{"formula": "I", "sg": "Immm", "xc": "r2SCAN+D3", "density [g/cm³]": 5.10, "energy above competing phases [meV/atom]": 89, "states at Fermi level [per eV per atom]": 0.48, "experimental value": "I2 (rhombic, Cmce): density = 4.93 g/cm³"}
{"formula": "TiS2I2", "sg": "C2/m", "xc": "r2SCAN+rVV10", "volume [Å³ per atom]": 28.9}
{"formula": "FeMo3Zr2", "sg": "P6_3/mmc", "xc": "r2SCAN", "energy given off on taking up F2 [eV per molecule]": 9.92, "mass that the first step takes up as F2 [%]": 21.7}
{"formula": "HgRb2O2", "sg": "I4/mmm", "xc": "r2SCAN", "shear modulus [GPa]": 13, "Young's modulus [GPa]": 33}
{"formula": "PtNiLi2O4", "sg": "Imma", "xc": "r2SCAN+U", "computed least direct gap [eV]": 1.61}
{"formula": "BaCd2P2O8", "sg": "R-3", "xc": "HSE06", "computed band gap [eV]": 4.48}
{"formula": "AuRbI3", "sg": "I4/mmm", "xc": "r2SCAN+rVV10", "volume [Å³ per atom]": 39.7, "experimental value": "AuRbI3 (C2/m): volume = 40.85 Å³/atom (295 K, diffraction)"}
{"formula": "NiScSi", "sg": "Imm2", "xc": "r2SCAN", "magnetic moment [μB per atom]": 0.00}
{"formula": "Li2SiO3", "sg": "Cmc2_1", "xc": "PBE", "bulk modulus [GPa]": 74}
{"formula": "Ni2Hg3Te2F6", "sg": "P-3m1", "xc": "r2SCAN", "volume [Å³ per atom]": 19.1}
{"formula": "CrK2Cl4", "sg": "I4/mmm", "xc": "r2SCAN", "computed band gap [eV]": 0.00}
{"formula": "WFeSr2O6", "sg": "P4cc", "xc": "r2SCAN+U", "volume [Å³ per atom]": 12.9, "experimental value": "WFeSr2O6 (P21/c): volume = 12.57 Å³/atom (diffraction)"}
{"formula": "TlKO", "sg": "C2/m", "xc": "HSE06", "computed least direct gap [eV]": 2.53}
{"formula": "FePO4", "sg": "Pna2_1", "xc": "r2SCAN", "volume [Å³ per atom]": 19.0, "experimental value": "FePO4 (P3121): volume = 13.62 Å³/atom (173 K, diffraction)"}
{"formula": "cubic FeKRb2F6", "xc": "r2SCAN", "volume [Å³ per atom]": 17.4, "experimental value": "volume = 17.44 Å³/atom (293 K, diffraction)"}
{"formula": "BiAgLi2O4", "sg": "C2/m", "xc": "r2SCAN", "volume [Å³ per atom]": 13.7}
{"formula": "BaCs2AsI", "sg": "P6_3/mmc", "xc": "PBE", "formation energy [eV per atom]": -0.93}
{"formula": "ZrNa2Cl6", "sg": "P-31m", "xc": "HSE06+D3", "formation energy [eV per atom]": -2.07, "experimental value": "ZrNa2Cl6 (P-3m1): formation enthalpy = -1835 kJ/mol, or -2.113 eV/atom (298 K)"}
{"formula": "HfTl2S3", "sg": "P2_1/m", "xc": "r2SCAN+rVV10", "energy to give off solid S [eV per atom]": 1.57, "mass that the first step gives off as S [%]": 4.7}
{"formula": "Rb2NbSCl5", "sg": "P4mm", "xc": "r2SCANh", "computed least direct gap [eV]": 2.02, "density [g/cm³]": 2.94, "energy above competing phases [meV/atom]": 85}
{"formula": "SrO", "sg": "R3m", "xc": "r2SCAN", "magnetic moment [μB per atom]": 0.00}
{"formula": "HfCu3LiS4", "sg": "P-43m", "xc": "r2SCAN+rVV10", "density [g/cm³]": 4.91, "energy above competing phases [meV/atom]": 69, "cohesive energy [eV/atom]": 4.60}
{"formula": "Lu2O2CN2", "sg": "P-3m1", "xc": "PBE", "density [g/cm³]": 7.46, "energy above competing phases [meV/atom]": -28, "cohesive energy [eV/atom]": 6.82}
{"formula": "HgZr2Ge2Te2", "sg": "I4/mmm", "xc": "r2SCAN", "density [g/cm³]": 7.33, "energy above competing phases [meV/atom]": 14, "cohesive energy [eV/atom]": 4.20, "states at Fermi level [per eV per atom]": 0.22}